r²SCAN run on PbInTi4 (Amm2), superlattice, 1/1 stacking finished: E_form = -0.16 eV/atom
LAK run on MgHf2 (R-3m) (remark: doubtful: it includes the strain energy of another functional's geometry) finished: E_form = 0.05 eV/atom
BEEF-vdW run on Ga3BaSi (I4mm) (remark: doubtful: it includes the strain energy of another functional's geometry) finished: E_form = -0.35 eV/atom
HSE run on full-Heusler GaFeCo2 (remark: doubtful: it includes the strain energy of another functional's geometry) finished: E_form = -0.30 eV/atom [experimental value: formation enthalpy -103.2 kJ/mol (powder, 298 K, high-temperature direct synthesis calorimetry)]
SevenNet-0 (machine-learned potential) run on Ga2Ti4GeC (P-3m1), superlattice, 1/1 stacking finished: E_form = -0.65 eV/atom
OFR2 run on Sr2Ag2PBi (P3m1) finished: E_form = -0.68 eV/atom
GGA-PBEsol run on Bi2Sn2InTl (Pm), superlattice, 1/1 stacking finished: E_form = 0.02 eV/atom
r²SCAN run on Ga2SSe2 (I41md) finished: E_form = -0.71 eV/atom
GGA-PBEsol run on GaTa2C (R3m) finished: E_form = -0.58 eV/atom
HSE run on CsRbAgCuTe2 (P-6m2), 2 + 2 superlattice finished: E_form = -0.75 eV/atom
LDA run on ordered Ta0.5Nb0.5Co3 (P4/mmm), superlattice, 1/1 stacking (remark: doubtful: it includes the strain energy of another functional's geometry) finished: E_form = -0.29 eV/atom
r2SCAN-L run on ordered Hf0.5Ti0.5Ag (P21/m), superlattice, 4/4 stacking (remark: doubtful: it includes the strain energy of another functional's geometry) finished: E_form = -0.03 eV/atom
GGA-PBEsol run on Sn2Rh3Ir3 (R-3m), superlattice, 1/1 stacking finished: E_form = -0.10 eV/atom
GGA-PBEsol run on TiCr2 (Fd-3m) finished: E_form = -0.12 eV/atom
SOGGA run on ordered InAs0.5P0.5 (P4/mmm), superlattice, 1/1 stacking finished: E_form = -0.03 eV/atom
r²SCAN run on VMnCr (Cmmm), 1 + 1 superlattice finished: E_form = 0.09 eV/atom
PET-MAD-S 1.6 (machine-learned potential) run on Sn8AuPd (P2/c), superlattice, 2/2 stacking finished: E_form = -0.06 eV/atom
r²SCAN run on HgZnCdMgSe4 (Pm), superlattice, 2/2 stacking finished: E_form = -0.81 eV/atom
WC run on ZnFe2Si (P4/mmm) (remark: doubtful: it includes the strain energy of another functional's geometry) finished: E_form = -0.22 eV/atom
HSE run on Ba2OTe (P4/nmm) finished: E_form = -2.37 eV/atom
r2SCAN+SOC run on RhIrV2 (Cmmm), superlattice, 2/2 stacking finished: E_form = -0.52 eV/atom
r2SCAN+SOC run on GaCuZr (P63/mmc) finished: E_form = -0.49 eV/atom
GGA-PBEsol run on Pt2Fe2V (C2/m) (remark: doubtful) finished: E_form = -0.28 eV/atom
PET-OMat-S (machine-learned potential) run on RhMn3Ti2Zr2 (P4/mmm), superlattice, 4/4 stacking (remark: doubtful: it relaxed to a cell whose proportions differ from the given one's by over 8%) finished: E_form = -0.35 eV/atom